PBEsol run on tetragonal Ag₂GaBSe₄ (#82) (remark: without LO-TO splitting) finished: highest-frequency Γ mode without LO–TO splitting = 542 cm^-1
rVV10 run on trigonal VSn₂S₅Se (#156) (remark: without LO-TO splitting) finished: highest-frequency Γ mode without LO–TO splitting = 348 cm^-1
BLYP run on Mn3FeNi2 (P4/mmm), +3% biaxial strain in the (110) plane, other dimensions held (remark: doubtful: the cells may be in different spin or electronic states, so their differences needn't come from the stated change) finished: magnetic moment = 2.36 μB per atom
PET-OMAD-S (machine-learned potential) run on rhombohedral IrCu (#166) finished: G_VRH = 111.0 GPa, aggregate Young's modulus Y (VRH) = 291.4 GPa, elastic stiffness constant C11 = 471.6 GPa, elastic stiffness constant C12 = 203.2 GPa, elastic stiffness constant C13 = 146.9 GPa, elastic stiffness constant C33 = 407.9 GPa
TPSS run on orthorhombic platinum digermanide (PtGe₂) (#58) finished: density of states N(E) averaged over approximately EF ± 0.4 eV = 0.374 states/eV per atom
MACE-MPA-0 (machine-learned potential) run on Mn3AuN (P-4m2) (remark: doubtful) finished: G_VRH = 71.75 GPa, aggregate Young's modulus Y (VRH) = 180.9 GPa, highest Γ-point phonon frequency of the simulation cell = 553.1 cm^-1, Voigt-Reuss-Hill Poisson ratio ν_VRH = 0.260, longitudinal sound velocity vl (polycrystalline) = 4.718 km/s, polycrystalline shear wave velocity = 2.686 km/s
HISS run on montroydite (HgO) (Pnma), +2% biaxial strain in the (001) plane finished: calculated energy gap = 3.23 eV [expt.: unstrained HgO (Pnma): band gap = 2.2 eV (at an unstated temperature)]
PBEsol run on HfSH2 (I4mm) finished: calculated energy gap = 0.29 eV
sX-LDA run on tetragonal LaPtAl₃ (#107), lattice parameters set to SrPtAl₃ values finished: density of states N(E) averaged over approximately EF ± 0.2 eV = 0.412 states/eV per atom
SOGGA11 run on orthorhombic dipotassium ditelluride (KTe) (#55) finished: calculated energy gap = 0.96 eV
PBEsol run on tetragonal MgCd₄Te₅ (#82) finished: ΔEf = -0.47 eV/atom
r2SCAN run on cubic Co₄Ti₃Mn (#229) finished: calculated energy gap = 0.00 eV
HSE06 run on hexagonal ditungsten nitride (W₂N) (#194), under biaxial strain of +1.6% in the (0001) plane finished: density of states N(E) averaged over approximately EF ± 0.2 eV = 0.451 states/eV per atom, strain energy = 15.62 meV/atom, mean biaxial stress (tension positive) = 12.51 GPa
r2SCAN+rVV10 run on monoclinic SnGe₂Br₆ (#12) (remark: doubtful) finished: hole effective mass mh* harmonically averaged over directions = 1.579 m₀
PET-MAD-S 1.6 (machine-learned potential) run on Li2MgCdBiSb (Pmm2) finished: bulk modulus B0 = 38 GPa
r2SCAN run on orthorhombic BaSr₂CaSe₄ (#65), under biaxial strain of +0.75% in the (010) plane finished: lattice parameter a = 8.963 Å, unit-cell parameter b = 12.54 Å, unit-cell edge length c = 4.472 Å, crystal density = 4.418 g/cc, average nearest-neighbor distance ⟨dNN⟩ = 3.088 Å, shortest center-to-vertex distance in the Sr coordination polyhedron = 3.138 Å
SevenNet-0 (machine-learned potential) run on tetragonal YRhInGa₄ (#123) finished: min. optical phonon freq. at Γ (imag. as negative) = 64.82 cm^-1
PET-MAD-S 1.6 (machine-learned potential) run on tetragonal RuPt₂AgAl₂ (#115) finished: ΔEf = -0.22 eV/atom
rev-vdW-DF2 run on orthorhombic Al₂Ga₂Sb₃P (#35) finished: ΔE_mix vs. P4̄3m Ga₄Sb₃P and P4̄3m Al₄Sb₃P = 3.542 meV/atom
EAM (force field) run on monoclinic AgAl (#10) (remark: doubtful: it relaxed to a cell whose proportions differ from the given one's by over 8%) finished: V/N = 16.7 Å^3/atom [expt.: AgAl (R-3m): volume = 17.18 Å³/atom (diffraction)]
r2SCAN run on hexagonal KLiO₂ (#194) finished: hole effective mass mh* harmonically averaged over directions = 1.698 m₀
r2SCAN run on triclinic Ba₃As₂P₄N₈O₆ (#2) (remark: without LO-TO splitting) finished: highest-frequency Γ mode without LO–TO splitting = 1181 cm^-1
r2SCAN+D3(BJ) run on monoclinic K₂AlInO₄ (#10) finished: ΔEf = -2.21 eV/atom
PET-OMat-S (machine-learned potential) run on hexagonal Ca₂Zn₂GeSn (#187) finished: min. optical phonon freq. at Γ (imag. as negative) = -63.24 cm^-1